monoclinic ordered WTiS<sub>3.5</sub>Se<sub>0.5</sub> [Cm] / rev-vdW-DF2 / formation energy: -1.1 eV/atom
RuFeS4 [P2/m] / LDA / mean distance from the S site to its first shell of neighbours: 2.247 Å
orthorhombic Fe1 Mn1 Na1 O4 [Imma], +0.75% strain applied along the [001] axis / PBEsol / density of states within about 0.4 eV of the Fermi level: 0.345 states/eV per atom / spin polarisation near the Fermi level: -10.16 % / largest spin moment on one atom: 3.827 μB
hexagonal ordered In<sub>0.5</sub>Ga<sub>0.5</sub>S<sub>0.5</sub>Se<sub>0.5</sub> [P-6m2] / PET-OMat-S+D3(BJ) (machine-learned potential) / formation energy: -0.5 eV/atom
tetragonal Ge1 Pb1 Si14 [P-42m] / rSCAN (remark: doubtful: it includes the strain energy of another functional's geometry) / formation energy: 0.1 eV/atom
cubic F6 K1 Rb1 Rh1 [F-43m], -1.5% strain applied along the [001] axis / PBEsol / net magnetic moment: 0.1 μB/atom
rocksalt CdO, under 12 GPa / PET-OMat-S (machine-learned potential) (remark: without LO-TO splitting) / highest zone-center phonon frequency: 291 cm-1; vs observed: CdO (rocksalt, Fm-3m) at ambient pressure: highest zone-centre phonon = 262 cm⁻¹ (infrared measurements)
MgAuF3 [Pm-3m] / WC / lowest optical phonon at the zone centre (negative if imaginary): 89.72 cm⁻¹
tetragonal Bi1 Cu1 F6 Rb2 [P4/mmm] / PBEsol / density: 4.949 g/cm³ / mean distance to the nearest neighbour: 2.349 Å / lattice constant a: 4.454 Å / lattice constant c: 9.427 Å / mean distance from the Rb site to its 4 nearest neighbours: 2.826 Å
tetragonal Ba2 Bi1 O6 Ta1 [I4/m], -1.2% strain applied along the [001] axis / LDA / theoretical smallest direct gap: 2.503 eV; vs observed: Ba2 Bi1 O6 Ta1 (R-3): band gap = 3.2 eV (film, 40 nm, optical absorption)
1T-HfTe<sub>2</sub> [P-3m1] / LDA (VWN) / density of states within about 0.2 eV of the Fermi level: 0.288 states/eV per atom / mean Fermi velocity: 4.274 10⁵ m/s
orthorhombic Al2 Ni1 [Immm], biaxially strained by -1.6% in the (001) plane / r²SCAN / density of states within about 0.2 eV of the Fermi level: 0.271 states/eV per atom / mean Fermi velocity: 7.183 10⁵ m/s / energy relative to the unstrained cell: 2.811 meV/atom / mean in-plane stress, positive in tension: -1.812 GPa
tetragonal Al3 Mo2 [I4/mmm] / r²SCAN / theoretical band gap: 0.0 eV
NaAgO4 [P2/m] / PBEsol / density: 4.451 g/cm³ / mean distance to the nearest neighbour: 1.666 Å / lattice constant a: 4.065 Å / lattice constant b: 3.499 Å / lattice constant c: 5.112 Å / β of the conventional cell: 90.20 °
S2 Se2 Sn1 Ti1, 2D sheet / PBE / mean distance to the nearest neighbour: 2.523 Å / height between the outermost atoms: 3.198 Å / lattice constant a: 3.565 Å / lattice constant b: 6.462 Å / mean distance from the Ti site to its 6 nearest neighbours: 2.547 Å
rhombohedral Cl1 Na2 P1 Rb2 [R-3m] / PET-OMat-S (machine-learned potential) / elastic constant C11: 16.90 GPa / elastic constant C12: 7.92 GPa / elastic constant C13: 4.42 GPa / elastic constant C33: 13.59 GPa / elastic constant C44: -0.95 GPa
ordered W<sub>0.5</sub>Mo<sub>0.5</sub>SSe, 2D sheet / PW91 (remark: doubtful) / electron affinity: 3.8 eV
rhombohedral S2 Se5 Zn7 [R3m] / Stillinger-Weber (force field) / elastic constant C44: 28.22 GPa / Poisson's ratio (Hill average): 0.322 / longitudinal speed of sound in a polycrystal: 4.789 km/s / transverse speed of sound in a polycrystal: 2.453 km/s / elastic Debye temperature: 292.3 K
tetragonal PtS, biaxially strained by -1% in the (001) plane / optB88-vdW / lowest optical phonon at the zone centre (negative if imaginary): 99.30 cm⁻¹
layered hexagonal ScN / PBEsol / bulk modulus: 170 GPa; vs observed: ScN (Fm-3m): bulk modulus = 221 GPa (powder, synchrotron XRD in a diamond anvil cell to 53.9 GPa)
monoclinic B4 Fe5 Mn5 Si2 [Cm] / PET-OMat-S (machine-learned potential) (remark: without LO-TO splitting) / highest zone-center phonon frequency: 599 cm-1
TiHfCN [P4/mmm] / PBEsol / density of states within about 0.2 eV of the Fermi level: 0.301 states/eV per atom / mean Fermi velocity: 6.585 10⁵ m/s
cubic Ca2 O6 Sn1 Zr1 [Fm-3m] / PBEsol / lowest optical phonon at the zone centre (negative if imaginary): -229.8 cm⁻¹
FeCl2 [C2/m] / rVV10 (remark: not the ground state) / density: 3.296 g/cm³ / mean distance to the nearest neighbour: 2.477 Å / lattice constant a: 6.316 Å / lattice constant b: 3.510 Å / lattice constant c: 6.144 Å / β of the conventional cell: 110.3 °; vs observed: FeCl2 (lawrencite, R-3m): density = 3.16 g/cm³ (specific gravity)